formula & symmetry & system & method & calculated bandgap energy [eV] & experiment \\
\hline
cadmium diphosphide (010) surface & Pna2$_1$ & 11.0 Å thin film & PBE+D3(BJ) & 0.94 & bulk CdP2 (P43212): band gap 2.02 eV (single crystal, 293 K) \\
ScInAlN$_3$ & P3m1 & - & PBEsol & 1.65 & - \\